Simulation summary

SrCaO2 (space group P4/mmm) by OFR2 → energy of mixing from SrO and CaO in the Fm-3m structure 52.79 meV/atom
MnAl5 (space group P-62m), +1.5% biaxial strain in the (0001) plane, other dimensions held by DFT (LDA) → lowest optical phonon at the zone centre (negative if imaginary) 165.2 cm⁻¹
ZnTe (zinc telluride) by DFT-PBEsol (remark: without LO-TO splitting) → highest zone-center phonon 182 cm⁻¹; vs experiment: highest zone-centre phonon = 177 cm⁻¹ (zinc blende, single crystal, 300 K, off-resonance Raman)
BaNb2O6 (barium niobium oxide) (space group C2/m, no. 12) by DFT-r2SCAN (remark: doubtful) → hole mass (harmonic mean over directions) 1.410 m_e